DFT results

[HSE06@PBE] Mo1 S4 W1 (space group P6̄m2), neutral v_S (next to 3 W), under +2.25% of biaxial strain in the (0001) plane, 24-atom cell: computed largest energy gap near the Fermi level = 0.776 eV, computed E_gap (HOMO-LUMO) = 0.776 eV; vs measured: undoped Mo1 S4 W1 (alloy, P63/mmc): band gap 1.4 eV (photoluminescence at ambient conditions)
[B3LYP] RbKCl2 (space group P4/mmm), Sr substituting for K, 1 in 8: computed largest energy gap near the Fermi level = 5.968 eV, computed E_gap (HOMO-LUMO) = 0.000 eV, M_tot per cell = 1 μB, maximum site-projected spin moment = 0.014 μB
[hybrid DFT (HSE06)] C2 Si1 Sn1 (space group P3m1): computed largest energy gap near the Fermi level = 1.869 eV, computed E_gap (HOMO-LUMO) = 1.869 eV
[DFT-LDA] Al1 Ga1 In1 P3 (space group C222₁), Zn_Ga, 1 in 4: computed largest energy gap near the Fermi level = 1.414 eV, computed E_gap (HOMO-LUMO) = 0.000 eV
[PBEsol+U] Ge1 Hf1 O8 Ti2 (space group Pmmm), neutral v_Ti (site 2 of 2), 36-atom cell (remark: doubtful: the moment doesn't fit the electron count, so bands are partly filled on this k-mesh): computed largest energy gap near the Fermi level = 2.036 eV, computed E_gap (HOMO-LUMO) = 0.000 eV
[PBE+D3(BJ)] Mg4 S3 Te1 (space group P3m1), Cl_S (site 3 of 3), 8.33% Cl: computed largest energy gap near the Fermi level = 1.165 eV, computed E_gap (HOMO-LUMO) = 0.000 eV
[DFT (r2SCAN)] ZnAl2O4 spinel (space group Fd-3m), neutral Al-on-Zn antisite, 28-atom cell: computed largest energy gap near the Fermi level = 4.742 eV, computed E_gap (HOMO-LUMO) = 0.000 eV
[HSE06@PBE] Na1 S2 Y1 (space group R3̄m), Bi_Y, 1 in 7: computed largest energy gap near the Fermi level = 3.416 eV, computed E_gap (HOMO-LUMO) = 3.416 eV; vs measured: Na1 S2 Y1 (R-3m): band gap 4.01 eV (doped, band edge in photoluminescence excitation)
[PBE0@PBE] Ga1 Na1 O2 (space group R3̄m), neutral v_O, 28-atom cell: computed largest energy gap near the Fermi level = 3.691 eV, computed E_gap (HOMO-LUMO) = 3.691 eV
[DFT (r2SCAN)] Al1 Ga2 In2 P5 (space group R3m): computed largest energy gap near the Fermi level = 1.266 eV, computed E_gap (HOMO-LUMO) = 1.266 eV
[HSE06@PBE] MgZnO2 (space group Cm): computed largest energy gap near the Fermi level = 3.594 eV, computed E_gap (HOMO-LUMO) = 3.594 eV; vs measured: Mg0.5Zn0.5O (alloy): band gap 4.5 eV (film)
[DFT (PBE)] Ge1 Si7 (space group Amm2), neutral Liᵢ, 32-atom cell: computed largest energy gap near the Fermi level = 0.475 eV, computed E_gap (HOMO-LUMO) = 0.000 eV
[HSEsol] Al2 S4 Zn1 (space group Fd3̄m), neutral v_Zn, 28-atom cell (remark: doubtful: the moment doesn't fit the electron count, so bands are partly filled on this k-mesh): computed largest energy gap near the Fermi level = 2.657 eV, computed E_gap (HOMO-LUMO) = 0.000 eV, M_tot per cell = 0.999 μB, maximum site-projected spin moment = 0.147 μB; vs measured: undoped Al2 S4 Zn1 (spinel, Fd-3m): band gap 3.42 eV
[hybrid DFT (HSE06)] Mo1 O12 W3 (space group P4mm): computed largest energy gap near the Fermi level = 1.071 eV, computed E_gap (HOMO-LUMO) = 1.071 eV
[hybrid DFT (HSE06)] Mo1 O5 P1 (space group P4/n), neutral P_Mo, 28-atom cell (remark: doubtful): computed largest energy gap near the Fermi level = 2.579 eV
[DFT (PBE)] Al2 In1 N5 Sc2 (space group R3m): computed largest energy gap near the Fermi level = 1.265 eV, computed E_gap (HOMO-LUMO) = 1.265 eV
[HSE06@PBE] Mo2 S1 Se7 W2 (space group P3m1), neutral S_Se (site 2 of 7), 36-atom cell: computed largest energy gap near the Fermi level = 1.083 eV, computed E_gap (HOMO-LUMO) = 1.083 eV
[DFT (PBE)] Hf2 O8 Ti1 Zr1 (space group I4̄): computed largest energy gap near the Fermi level = 3.410 eV, computed E_gap (HOMO-LUMO) = 3.410 eV
[DFT (PBE)] Ge2 Hf1 O8 Sn1 (space group C222): computed largest energy gap near the Fermi level = 1.841 eV, computed E_gap (HOMO-LUMO) = 1.841 eV
[DFT (r2SCAN)] Hf3Si3N8 (space group R3): computed largest energy gap near the Fermi level = 2.970 eV, computed E_gap (HOMO-LUMO) = 2.970 eV
[HSE06@PBE] Al1 Ga3 O6 (space group R3): computed largest energy gap near the Fermi level = 5.075 eV, computed E_gap (HOMO-LUMO) = 5.075 eV; vs measured: Al0.5Ga1.5O3 (alloy, monoclinic beta, C2/m): band gap 5.15 eV (film, XPS energy loss onset)
[hybrid DFT (HSE06)] alpha-cristobalite SiO₂, neutral Hᵢ, 24-atom cell: computed largest energy gap near the Fermi level = 5.383 eV, computed E_gap (HOMO-LUMO) = 5.383 eV, M_tot per cell = 1 μB, maximum site-projected spin moment = 0.385 μB; vs measured: undoped SiO2 (quartz, P3121): band gap 9.0 eV (approximate)
[DFT (PBE)] omeiite (OsAs₂), under +0.5% of biaxial strain in the (010) plane: computed largest energy gap near the Fermi level = 0.663 eV, computed E_gap (HOMO-LUMO) = 0.663 eV; vs measured: unstrained OsAs2 (Pnnm): optical gap 0.9 eV (298 K, diffuse reflectance)
[DFT (PBEsol)] zinc-blende MgO: computed largest energy gap near the Fermi level = 3.387 eV, computed E_gap (HOMO-LUMO) = 3.387 eV; vs measured: MgO (rock-salt, Fm-3m): band gap 7.8 eV (approximate)
[HSE06@PBE] YAl3O6 (space group C2/m), neutral O vacancy (next to 3 Al), 30-atom cell: computed largest energy gap near the Fermi level = 3.080 eV, computed E_gap (HOMO-LUMO) = 3.080 eV
[DFT (PBE)] H4 Mg1 O4 Zn1, neutral v_H (site 1 of 2) in a sheet, 20-atom cell: computed largest energy gap near the Fermi level = 2.351 eV, computed E_gap (HOMO-LUMO) = 0.000 eV
[PBE+D3] akimotoite (MgSiO₃) (space group R3̄): computed largest energy gap near the Fermi level = 6.410 eV, computed E_gap (HOMO-LUMO) = 6.410 eV; vs measured: MgSiO3 (enstatite, Pbca): band gap 8.8 eV (300 K, normal-incidence specular reflectance)
[DFT-LDA] Cl1 K1 (space group Pm3̄m): computed largest energy gap near the Fermi level = 5.165 eV, computed E_gap (HOMO-LUMO) = 5.165 eV; vs measured: Cl1 K1 (phase not stated): band gap 8.5 eV (77 K)
[PBE+D3] tetragonal CsAuCl₃ perovskite, neutral v_Cs, 30-atom cell (remark: doubtful): computed largest energy gap near the Fermi level = 1.586 eV
[PBE0] Mo1 S1 Se1 (space group P3̄m1), Sb_Mo, under -3% of biaxial strain in the (0001) plane (on the ordered crystal's own axes), 1 in 8 (remark: doubtful: the k-mesh, or the interpolation on it, may be too coarse): computed largest energy gap near the Fermi level = 0.914 eV, computed E_gap (HOMO-LUMO) = 0.914 eV, M_tot per cell = 1 μB, maximum site-projected spin moment = 0.176 μB; vs measured: Mo1 S1 Se1 (P3m1): band gap 1.96 eV (film, 1 layer, 13 K, scanning tunnelling spectroscopy)
[r2SCANh] N-phase NaNbO₃, F_O, 1 in 18: computed largest energy gap near the Fermi level = 2.683 eV, computed E_gap (HOMO-LUMO) = 0.000 eV, maximum site-projected spin moment = 0.152 μB; vs measured: undoped NaNbO3 (orthorhombic perovskite, Pbcm): band gap 3.45 eV
[DFT (PBE)] Ga3Al4As4Sb3 (space group Cm): computed largest energy gap near the Fermi level = 0.627 eV, computed E_gap (HOMO-LUMO) = 0.627 eV